(NO2)(ClF2) [P2/m]; r2SCAN+D4; average volume per atom 14.8 Å3/atom
NbRhSb [Pnma]; r2SCAN; average volume per atom 17.8 Å3/atom
WO3 [C2]; r2SCAN+U; average volume per atom 13.9 Å3/atom; vs experimental value: WO3 (P21/c): volume = 13.22 Å³/atom (diffraction)
YAuSi [P63/mmc]; r2SCAN; average volume per atom 20.7 Å3/atom; vs experimental value: YAuSi (P63mc): volume = 20.03 Å³/atom (diffraction)
NaVO2 [R-3m]; r2SCAN+U; average volume per atom 10.4 Å3/atom
LaPd3Be2 [P6/mmm]; PBEsol; average volume per atom 15.2 Å3/atom
Cs3AsO4 [Imm2]; r2SCAN; average volume per atom 24.0 Å3/atom; vs experimental value: Cs3AsO4 (Pnma): volume = 23.30 Å³/atom (diffraction)
Zr2Nb2MoAl [C2/m]; r2SCAN; average volume per atom 19.0 Å3/atom
alpha-LiMgN [F-43m]; r2SCAN; average volume per atom 10.2 Å3/atom
Heusler HoPd2Sn; r2SCAN; average volume per atom 19.0 Å3/atom; vs experimental value: volume = 18.84 Å³/atom (diffraction)
KAsF6 [R3m]; r2SCAN+rVV10; average volume per atom 16.1 Å3/atom; vs experimental value: KAsF6 (R-3): volume = 14.17 Å³/atom (291 K, diffraction)
NaPd [Pm-3m]; r2SCAN; average volume per atom 17.7 Å3/atom